Simulation summary

Within PET-OMAD-S (machine-learned potential), VPbS2 (P63/mmc) (remark: without LO-TO splitting) is found to have a top zone-centre optical mode of 451 1/cm.
Within SevenNet-l3i5+D3(BJ) (machine-learned potential), ordered GaTe0.25Se0.75 (P3m1) (-2.4% uniaxial strain along [11-20]) (remark: without LO-TO splitting) is found to have a top zone-centre optical mode of 277 1/cm.
zinc-blende HgSe (+1.5% biaxial strain in the (001) plane, other dimensions held) was studied in Stillinger-Weber (force field) (remark: without LO-TO splitting), where its top zone-centre optical mode equals 211 1/cm. In the lab, unstrained HgSe (F-43m) shows a highest zone-centre phonon of 133 cm⁻¹ (90 K, Raman scattering).
HgZn4S3Se2 (R3m) was studied in DFT-PBE (remark: without LO-TO splitting), where its top zone-centre optical mode equals 330 1/cm.
Within DFT-PBE, BiVO4 (Cmmm) (remark: without LO-TO splitting) is found to have a top zone-centre optical mode of 666 1/cm. When BiVO4 (monoclinic, C2/c) is measured, the highest zone-centre phonon is 825 cm⁻¹ (powder, Raman spectroscopy).
Within rigid-ion Morse (force field), CoAl2O4 (Fd-3m) (+2.4% biaxial strain in the (001) plane) (remark: without LO-TO splitting) is found to have a top zone-centre optical mode of 917 1/cm. Measurements on unstrained CoAl2O4 (Fd-3m) find a highest zone-centre phonon of 751 cm⁻¹ (powder, Raman).
Within DFT-PBE, AuCu I (-2% biaxial strain in the (001) plane) (remark: without LO-TO splitting) is found to have a top zone-centre optical mode of 189 1/cm.
ordered Ta0.5Nb0.5C (Pmm2) (on the lattice of TaNbN2) was studied in DFT-PBEsol (remark: without LO-TO splitting), where its top zone-centre optical mode equals 630 1/cm.
A freestanding sheet of Bi2S3 was studied in PET-OMAD-S+D3(BJ) (machine-learned potential) (remark: without LO-TO splitting), where its top zone-centre optical mode equals 286 1/cm.
Co2Cu3Al2 (R3m) was studied in PET-OMat-S (machine-learned potential) (remark: without LO-TO splitting), where its top zone-centre optical mode equals 324 1/cm.
Hg2Cd2O3S (P4/mmm) was studied in DFT-PBE (remark: without LO-TO splitting), where its top zone-centre optical mode equals 476 1/cm.
Within DFT-PBE, Ag2FBr (P4/nmm) (remark: doubtful; without LO-TO splitting) is found to have a top zone-centre optical mode of 343 1/cm.
ordered GaSe0.75S0.25 (P3m1) was studied in PBE+D3(BJ) (remark: without LO-TO splitting), where its top zone-centre optical mode equals 333 1/cm. When GaSe0.75S0.25 (alloy, P-6m2) is measured, the highest zone-centre phonon is 324.9 cm⁻¹ (300 K, Raman scattering).
t-HfO2 (+1% biaxial strain in the (001) plane) was studied in DFT-PBE (remark: without LO-TO splitting), where its top zone-centre optical mode equals 637 1/cm. In experiments on unstrained HfO2 (P21/c), the highest zone-centre phonon is 773 cm⁻¹ (Raman scattering).
Within DFT-PBE, cubic perovskite SrNbO3 (-1% uniaxial strain along [110]) (remark: without LO-TO splitting) is found to have a top zone-centre optical mode of 591 1/cm.
Within DFT-PBEsol, MnNi (Pm-3m) (on the lattice of BeNi) (remark: without LO-TO splitting) is found to have a top zone-centre optical mode of 336 1/cm.
Within PET-OMat-S (machine-learned potential), W3Fe (R-3m) (remark: without LO-TO splitting) is found to have a top zone-centre optical mode of 229 1/cm.
HfTiSi4N8 (Pm) was studied in PET-OMAD-S (machine-learned potential) (remark: without LO-TO splitting), where its top zone-centre optical mode equals 1036 1/cm.
rock-salt TiN (Fm-3m) (-1.5% uniaxial strain along [001]) was studied in DFT-PBE (remark: without LO-TO splitting), where its top zone-centre optical mode equals 549 1/cm.
TaCuAl2 (I4/mmm) (on the lattice of TaTiAl2) was studied in PET-OMAD-S (machine-learned potential) (remark: without LO-TO splitting), where its top zone-centre optical mode equals 296 1/cm.
Within PET-OMAD-S+D3(BJ) (machine-learned potential), GaAlNP (P3m1) (-1% biaxial strain in the (0001) plane) (remark: without LO-TO splitting) is found to have a top zone-centre optical mode of 556 1/cm.
ordered In0.5Ga0.5Se (R3m) was studied in SevenNet-l3i5+D3(BJ) (machine-learned potential) (remark: without LO-TO splitting), where its top zone-centre optical mode equals 258 1/cm.
TiCo2Al (P4/mmm) (-2.4% uniaxial strain along [001], other dimensions held) was studied in DFT (LDA) (remark: without LO-TO splitting), where its top zone-centre optical mode equals 442 1/cm.
Eu2CrMnSb4 (Imm2) was studied in PET-OMat-S (machine-learned potential) (remark: without LO-TO splitting), where its top zone-centre optical mode equals 192 1/cm.